First-principles data

Within MACE-MPA-0 (machine-learned potential), CLaNbSi₂V [No. 123] is found to have an atomic volume of 16.7 Å^3/atom.
Within HSE06 hybrid DFT, AlBa₂O₆Ta [No. 225] is found to have an atomic volume of 12.6 Å^3/atom.
Within EAM (force field), Co₂₁NiPt₂ [No. 71] (at 6 gigapascals) is found to have an atomic volume of 11.0 Å^3/atom.
Within DFT (PBEsol), Mg₂O₄Ti [No. 74] (at 12 gigapascals) is found to have an atomic volume of 10.0 Å^3/atom.
Within HSE06 hybrid DFT, MgSnPSb [I212121] is found to have an atomic volume of 29.3 Å^3/atom.
Within PET-MAD-S 1.6 (machine-learned potential), MgInB4 [P6/mmm] (remark: doubtful: it relaxed to a cell whose proportions differ from the given one's by over 8%) is found to have an atomic volume of 10.6 Å^3/atom.
MoReSe₈VW [No. 25] was studied in rVV10, where its atomic volume equals 21.0 Å^3/atom.
Ni₃Pb₄Pt₂ [No. 156] was studied in DFT (PBEsol), where its atomic volume equals 18.7 Å^3/atom.
Within r2SCAN meta-GGA, NbPtCu4 [F-43m] (+1.2% biaxial strain in the (001) plane) is found to have an atomic volume of 13.0 Å^3/atom.
CoNi₄Sn [No. 12] was studied in DFT (PBEsol), where its atomic volume equals 11.8 Å^3/atom.
Within MACE-MPA-0 (machine-learned potential), FeMn₄Pd [No. 38] is found to have an atomic volume of 12.2 Å^3/atom.
In the lab, AuCuZn2 (Fm-3m) shows a volume of 14.26 Å³/atom (diffraction). AuCuZn2 [Pmmn] was studied in HSEsol, where its atomic volume equals 14.0 Å^3/atom.
Within MACE-MPA-0 (machine-learned potential), Y4Sb3S [Pmm2] is found to have an atomic volume of 29.0 Å^3/atom.
Cu4MgCd3Bi4 [P-43m] was studied in r2SCAN meta-GGA, where its atomic volume equals 22.3 Å^3/atom.
Within MACE-MPA-0 (machine-learned potential), Hf4Fe3Rh [P4/mmm] is found to have an atomic volume of 15.9 Å^3/atom.
Within DFT (PBEsol), Al₃In₂N₇Sc₂ [No. 8] is found to have an atomic volume of 10.5 Å^3/atom.
RbKAg2Te2 [P-3m1] was studied in PET-MAD-S 1.6 (machine-learned potential), where its atomic volume equals 33.0 Å^3/atom.
InGaNAs [Pm] was studied in r2SCAN meta-GGA, where its atomic volume equals 18.9 Å^3/atom.
Within HSE06 hybrid DFT, Ag₂AlLiSc₄ [No. 166] is found to have an atomic volume of 20.2 Å^3/atom.
Within r2SCAN meta-GGA, Ga₅N₃Se₃ [No. 25] is found to have an atomic volume of 16.3 Å^3/atom.
Mo₆PbSn [No. 123] was studied in HSE06 hybrid DFT, where its atomic volume equals 16.7 Å^3/atom.
Within r2SCAN meta-GGA, Ni₃O₄Sr [No. 223] is found to have an atomic volume of 10.6 Å^3/atom.
As measured, C6H10N2O4 (Ibam) at ambient pressure has a volume of 8.17 Å³/atom (293 K, diffraction). C6H10N2O4 [Ibam] (at 6 GPa) was studied in rVV10, where its atomic volume equals 6.9 Å^3/atom.
NiSn₂U₂Zn [No. 187] (+3% isotropic strain within the (0001) plane) was studied in DFT (PBEsol), where its atomic volume equals 19.8 Å^3/atom.